Calculated properties

Formula, Space group, Case, Functional, Remark, Result, experimental value
Cs2NaMnH6, "P-3m1, #164", -3% equibiaxial strain in (0001), GGA-PBEsol, -, strain normal to the (0001) plane -0.146 %, -
C28H18N2O2, "P2_1/c, #14", -, rVV10, -, volume 9.3 Å³/atom, "volume 9.75 Å³/atom (296 K, diffraction)"
Ac2SeTeH2, "P-3m1, #164", -, SevenNet-l3i5 (machine-learned potential), -, energy of formation -1.36 eV/atom, -
Ba2MgBi2, Cmc21, -, PET-OMat-S (machine-learned potential), -, volume 41.5 Å³/atom, -
chalcopyrite CuGaS2, -, -1.2% equibiaxial strain in (110), B1WC, -, calculated smallest direct gap 2.070 eV, unstrained CuGaS2 (I-42d): band gap 2.43 eV
ZrIrCo, "Imma, #74", -1.5% biaxial (010) strain at constant perpendicular cell length, r2SCAN meta-GGA, -, mean distance to the nearest neighbour 2.580 Å; shortest distance from Co to its first shell of neighbours 2.419 Å; longest distance from Co to its first shell of neighbours 2.488 Å, -
Ge9C7, P3m1, -, optB88-vdW, -, density of states within about 0.4 eV of the Fermi level 0.238 states/eV per atom, -
PbGe4O9, "C2, #5", +1.2% axial strain in the [100] direction, OFR2, doubtful, hole mass (harmonic mean over directions) 3.025 m_e, -
CaCoSb2, "P4/nmm, #129", under 2 GPa, HSE06 hybrid DFT, -, calculated band gap 0.00 eV, -
Sr4NbSb3O14, "Cm, #8", -2% equibiaxial strain in (001), r2SCAN-L, -, calculated band gap 1.30 eV, -
Pb3Sn2O7, "R-3c, #167", -, DFT-LDA, -, hole mass (harmonic mean over directions) 3.054 m_e, -
AgAuCdSiSe4, "I-4, #82", -, optB88-vdW, -, volume 26.8 Å³/atom, -
C6H6N2O2S, "P-1, #2", -, MACE-MPA-0+D3(BJ) (machine-learned potential), -, volume 11.3 Å³/atom, "volume 10.93 Å³/atom (293 K, diffraction)"
AlAsSiS, "P3m1, #156", +1% equibiaxial strain in (0001), rev-vdW-DF2, -, calculated smallest direct gap 1.437 eV, -
B2 SrTe, -, under 2 GPa, r2SCAN meta-GGA, -, calculated smallest direct gap 0.815 eV, SrTe (Fm-3m) at ambient pressure: smallest direct gap 3.6 eV (optical spectroscopy)
BaRu2Ge2, Fddd, at 6 GPa, SevenNet-l3i5 (machine-learned potential), -, volume 20.6 Å³/atom, -
V3Rh3Co2, Immm, at 4 GPa, PET-OMat-S (machine-learned potential), -, volume 12.6 Å³/atom, -
NdHgPO, "R-3m, #166", -, GGA-PBEsol, -, density of states within about 0.2 eV of the Fermi level 1.177 states/eV per atom; spin polarisation near the Fermi level 97.84 %; largest spin moment on one atom 2.876 μB, -
Pd5SnGe, P4/mmm, -, r2SCAN meta-GGA, -, density of states within about 0.2 eV of the Fermi level 0.168 states/eV per atom, -
Sn3HfS3Se5, "P3m1, #156", +2% biaxial (0001) strain at constant perpendicular cell length, rev-vdW-DF2, -, "median energy of the optical transitions 3.676 eV; energy relative to the unstrained cell 8.027 meV/atom; mean in-plane stress, positive in tension 2.552 GPa", -
Na6CuS4, "P6_3mc, #186", -, HSE06 hybrid DFT, -, largest spin moment on one atom 0.496 μB, -
GeC, "P3m1, #156", -3% equibiaxial strain in (0001), r2SCAN+rVV10, -, lattice constant a 2.794 Å; lattice constant c 10.64 Å; density 5.863 g/cm³; mean distance to the nearest neighbour 1.852 Å; shortest distance from C to its first shell of neighbours 1.677 Å; longest distance from C to its first shell of neighbours 1.981 Å, -
RbMnSb, P4/nmm, -, evGW@r2SCAN, -, calculated band gap 1.47 eV, -
TaMn2Ga, "Fm-3m, #225", -, MACE-MPA-0 (machine-learned potential), -, volume 13.8 Å³/atom, -